First-principles data

Calculations on intermetallic La3RuSn [P-1] with DFT (r2SCAN) yield a V/N of 30 Å³ per atom. With DFT (r2SCAN), we obtain for ErRuGe (erbium ruthenium germanide) [Pnma] a V/N of 18 Å³ per atom. With DFT (r2SCAN), we obtain for NaSnF5 (sodium tin fluoride) [C2/c] a V/N of 16 Å³ per atom. With DFT (r2SCAN), we obtain for intermetallic FeCo5In4 [P4/mmm] a V/N of 14 Å³ per atom. Calculations on ScSe (scandium selenide) [Cmcm] with r2SCAN+rVV10 yield a V/N of 22 Å³ per atom. In experiments on ScSe (Fm-3m), the volume is 20.09 Å³/atom (diffraction). Calculations on Zr2VSe4 (zirconium vanadium selenide) [C2/m] with DFT (r2SCAN) yield a V/N of 22 Å³ per atom. Calculations on intermetallic Pd2Pt2Cu [Immm] with DFT (r2SCAN) yield a V/N of 14 Å³ per atom. Calculations on intermetallic Cr2FeNi [Pmmm] with DFT (r2SCAN) yield a V/N of 12 Å³ per atom. With DFT (r2SCAN), we obtain for intermetallic Pd5PtCu6 [C2/m] a V/N of 13 Å³ per atom. Calculations on Li6FeV3(PO4)6 [P1] with r2SCAN+U yield a V/N of 11 Å³ per atom. Calculations on AgAl11O17 (silver aluminum oxide) [Ama2] with DFT (r2SCAN) yield a V/N of 11 Å³ per atom. With DFT (r2SCAN), we obtain for intermetallic Sc6NiPt5 [Cmmm] a V/N of 17 Å³ per atom. Calculations on Eu2Re6S11 (europium rhenium sulfide) [R-3c] with DFT (r2SCAN) yield a V/N of 20 Å³ per atom. Experiment gives Eu2Re6S11 (R-3c) a volume of 19.55 Å³/atom (diffraction). With DFT (r2SCAN), we obtain for Li2EuSiS4 [I-42m] a V/N of 20 Å³ per atom. Calculations on intermetallic Sc3Nb [I4/mmm] with DFT (r2SCAN) yield a V/N of 22 Å³ per atom. Calculations on intermetallic CaAu2Sn2 [C2/m] with DFT (r2SCAN) yield a V/N of 24 Å³ per atom. Calculations on intermetallic Sr2AuGa3Al4 [P-4m2] with DFT (r2SCAN) yield a V/N of 21 Å³ per atom. With r2SCAN+rVV10, we obtain for H1 I1 Te1 Ti1 [R3m] a V/N of 21 Å³ per atom. Calculations on C11H12Au2Cl8N2 [Ima2] with r2SCAN+rVV10 yield a V/N of 14 Å³ per atom. With r2SCAN+rVV10, we obtain for N3H13S2O8 [C2/c] a V/N of 8 Å³ per atom. Experiment gives it a volume of 8.65 Å³/atom (293 K, diffraction). Calculations on troilite FeS with DFT (r2SCAN) yield a V/N of 15 Å³ per atom. In the lab, it shows a volume of 15.09 Å³/atom (diffraction). With DFT (r2SCAN), we obtain for Ac4Re6O19 (actinium rhenium oxide) [I23] a V/N of 13 Å³ per atom. Calculations on intermetallic ScTi2Ru [Immm] with DFT (r2SCAN) yield a V/N of 17 Å³ per atom. With r2SCAN+U+rVV10, we obtain for CrBr2·2H2O [C2/m] a V/N of 14 Å³ per atom. With DFT (r2SCAN), we obtain for intermetallic LaMg10Ag2 [Fmmm] a V/N of 23 Å³ per atom. Calculations on intermetallic Ti4MoCu [P4/mmm] with DFT (r2SCAN) yield a V/N of 16 Å³ per atom. With DFT (r2SCAN), we obtain for CrAlP (chromium aluminum phosphide) [I4mm] a V/N of 12 Å³ per atom. With DFT (r2SCAN), we obtain for Ac2 Hf1 N2 O2 [I4/mmm] a V/N of 17 Å³ per atom. With r2SCAN+U, we obtain for NaPbMnO4 (sodium lead manganese oxide) [Imma] a V/N of 13 Å³ per atom. Calculations on CsMnScCl6 (cesium manganese scandium chloride) [P312] with r2SCAN+U+rVV10 yield a V/N of 32 Å³ per atom. Calculations on Pb2BrCl3 [P3m1] with r2SCAN+rVV10 yield a V/N of 32 Å³ per atom. Calculations on K2AgTaTe4 (potassium silver tantalum telluride) [Fddd] with r2SCAN+rVV10 yield a V/N of 36 Å³ per atom.